{"formula": "RhLiAgNaH6", "sg": "F-43m, No. 216", "xc": "HSE06 hybrid DFT", "calculated band gap [eV]": 3.68}
{"formula": "ZrRh2", "sg": "P63/mmc", "case": "on the lattice of NbRh2", "xc": "HSE06 hybrid DFT", "calculated band gap [eV]": 0.00}
{"formula": "WGeSi", "sg": "Fdd2, No. 43", "xc": "PET-OMAD-S (machine-learned potential)", "shear modulus (Hill average) [GPa]": 104.5, "Young's modulus (Hill average) [GPa]": 267.1, "Poisson's ratio (Hill average)": 0.278, "longitudinal speed of sound in a polycrystal [km/s]": 5.524, "transverse speed of sound in a polycrystal [km/s]": 3.063, "elastic Debye temperature [K]": 420.1}
{"formula": "Zn3Au2Ni", "sg": "P4/mmm, No. 123", "xc": "optB88-vdW", "formation energy [eV per atom]": -0.20}
{"formula": "TlAlK2Te4", "sg": "I-42m, No. 121", "xc": "DFT (PBEsol)", "remark": "doubtful", "mean electronic relative permittivity": 8.986, "long-wavelength refractive index (mean over directions)": 2.998}
{"formula": "Rb3WO3F3", "sg": "R3", "xc": "r²SCAN+D3(BJ)", "static dielectric constant": 6.9}
{"formula": "AlOsMoLi", "sg": "F-43m, No. 216", "case": "ε_biax = +2.4% in the (001) plane, all other strains zero", "xc": "r2SCAN meta-GGA", "lowest optical phonon at the zone centre (negative if imaginary) [cm⁻¹]": 158.7}
{"formula": "ZnCdMgSe3", "sg": "P1, No. 1", "xc": "MACE-MPA-0 (machine-learned potential)", "volume [Å³ per atom]": 26.9}
{"formula": "Pb3SSe2", "sg": "P-3m1", "xc": "DFT-LDA", "formation energy [eV per atom]": -0.55}
{"formula": "AlGa2P2Sb", "sg": "Cm", "case": "+2% biaxial strain in the (100) plane", "xc": "r2SCAN meta-GGA", "lowest optical phonon at the zone centre (negative if imaginary) [cm⁻¹]": 80.28}
{"formula": "gamma-gallium selenide", "case": "+1.5% shear deformation between [11-20] and [1-100]", "expt.": "unstrained GaSe (R3m): band gap 2.1 eV (Photoluminescence)", "xc": "r²SCAN+D3(BJ)", "calculated smallest direct gap [eV]": 1.460}
{"formula": "CsCP", "sg": "R3m, No. 160", "xc": "DFT (PBEsol)", "shear modulus (Hill average) [GPa]": 2.33, "Young's modulus (Hill average) [GPa]": 6.36, "highest zone-centre vibration of the computed cell [cm⁻¹]": 1207, "Poisson's ratio (Hill average)": 0.366, "longitudinal speed of sound in a polycrystal [km/s]": 2.109, "transverse speed of sound in a polycrystal [km/s]": 0.968}
{"formula": "AlAuTi", "sg": "F-43m, No. 216", "xc": "rev-vdW-DF2", "lowest optical phonon at the zone centre (negative if imaginary) [cm⁻¹]": 227.6}
{"formula": "ordered LaCuSb0.5P0.5", "sg": "P-6m2, No. 187", "case": "keeping the La2Pt2SbP lattice", "xc": "r2SCAN meta-GGA", "resistivity times mean free path, ρλ (along c) [10⁻¹⁶ Ω m²]": 24.77}
{"formula": "AlZn2YMg", "sg": "I-4m2, No. 119", "xc": "PET-OMat-S (machine-learned potential)", "lowest optical phonon at the zone centre (negative if imaginary) [cm⁻¹]": 94.99}
{"formula": "magnesium germanium phosphide", "sg": "I-42d, No. 122", "case": "(100) plane strained biaxially by +2%", "xc": "r2SCAN meta-GGA", "remark": "without LO-TO splitting", "highest zone-center phonon [cm⁻¹]": 380}